DFT results

Fe3Pt4Ga (space group Pmmm); Meep, on r2SCAN; extinction ratio of the wire-grid polariser at a wavelength of 248 nm 24.2 dB; WGP transmittance at 248 nm 45 %
popovite (Cu5O2(AsO4)2); r2SCAN+U; largest local moment 0.70 Bohr magnetons; magnetisation μ0M 0.00 T; energy advantage of parallel spin alignment over the best alternative arrangement -12 meV per magnetic atom
LiSiBO4 (space group #82); r2SCAN+rVV10; net magnetization 0.00 μ_B/atom
Cu8Ga (space group I4/mmm); linear response in r2SCAN; λ 0.20
tavorite vanadium fluorophosphate; r2SCAN+U (remark: the magnetic order is undecided); net magnetization 0.14 μ_B/atom
Ca2Y2O5 (space group Cmce); HSE; cell volume per atom 12.9 Å^3/atom
RaBaDy4O8 (space group #26); PBE0 (remark: 4f levels left out); calculated smallest direct band-gap energy Eg,dir 5.55 eV; calculated E_gap with SO coupling 5.50 eV
IrVO5 (space group #15); r2SCAN+U, with independent particles; film extinction coefficient at 365 nm 1.32; film refractive index at 365 nm 2.39
barium tritelluride (space group #113); G₀W₀@r2SCAN (with r2SCAN's spin-orbit coupling added); minimum vertical band gap from one-shot GW with spin-orbit coupling 1.62 eV; calculated ΔEg (direct minus fundamental, SOC-corrected G0W0) 0.00 eV
La3Pt4 (space group #148); r²SCAN; cell volume per atom 23.3 Å^3/atom
delafossite copper gallium oxide; r2SCAN+U; thermal-conductivity-weighted median phonon mean free path Λ50 at room temperature (Boltzmann transport, r2SCAN with Hubbard U) 138.1 nm; four-phonon contribution to the total scattering rate of heat-carrying phonons at room temperature (BTE, r2SCAN+U) 12.0 %
TiNbAlC (space group #186); r²SCAN; elastic shear modulus 125 GPa; Young's modulus E 301 GPa
Sr3GeBr2 (space group #71); r²SCAN; lattice contribution to the thermal conductivity at room temperature, maximized over direction (Boltzmann equation, r2SCAN functional) 2.21 W m-1 K-1
La4B2N5 (space group #12); r²SCAN; width of the transparency window above the lowest plasmon 0.04 eV; energy width of the hyperbolic regime 0.51 eV; chroma C* 3; lightness L* 56; color coordinate a* -1; color coordinate b* -2
lanthanum stannate pyrochlore; r²SCAN; largest principal value of the lattice thermal conductivity tensor at room temperature calculated with the r²SCAN functional 7.23 W m-1 K-1
In3S4 (space group Fd-3m); r²SCAN; net magnetization 0.00 μ_B/atom
BaMg2O3 (space group #71); r²SCAN; cell volume per atom 13.2 Å^3/atom
HfNb3C4 (space group #65); r²SCAN; ρ_calc 9.10 g/cm^3; energy relative to the most stable decomposition products 3 meV atom⁻¹; E_coh per atom 7.77 eV/atom; electronic density of states at the Fermi level N(EF) 0.36 per eV per atom
Sr2La2O5 (space group #64); PBE0; cell volume per atom 15.9 Å^3/atom
Zr5Bi (space group #65); r²SCAN; cell volume per atom 23.3 Å^3/atom
La2(CN2)3 (space group #12); r²SCAN; average sound velocity vm 2.92 km/s; max. P-wave velocity VP over all directions 8.41 km/s; lowest elastic wave velocity along any direction 2.05 km/s; characteristic acoustic impedance of the polycrystalline material 22.7 MRayl; minimum lattice thermal conductivity at room temperature (Cahill model) 0.90 W m-1 K-1
SrGe6N8 (space group Imm2), (110) surface; r²SCAN; γ_surf 1.49 J m⁻²
Ag5BiO4 (space group #14); HSE; calculated smallest direct band-gap energy Eg,dir 2.69 eV; ρ_calc 7.91 g/cm^3; energy relative to the most stable decomposition products 5 meV atom⁻¹
lithium thioindate (space group #33); r2SCAN+rVV10; lattice thermal conductivity κa at room temperature from r2SCAN BTE calculations 5.92 W m-1 K-1; lattice thermal cond. κ_latt ∥ b (T = 300 K, r2SCAN, Boltzmann eq.) 6.10 W m-1 K-1; κL,c(300 K) from DFT (r2SCAN) + phonon BTE 7.29 W m-1 K-1; phonon mean free path at 50% cumulative lattice thermal conductivity at room temperature (BTE, r2SCAN) 101.6 nm; r2SCAN-BTE orientationally averaged lattice thermal conductivity at room temperature in the isotopically pure limit 6.48 W m-1 K-1; relative weight of four-phonon processes in the scattering of heat-conducting phonons at room temperature (r2SCAN Boltzmann transport) 12.0 % [experimental value: thermal conductivity = 0.076 W/(cm K), thermal conductivity = 7.6 W/(m K) (along c, 300 K)]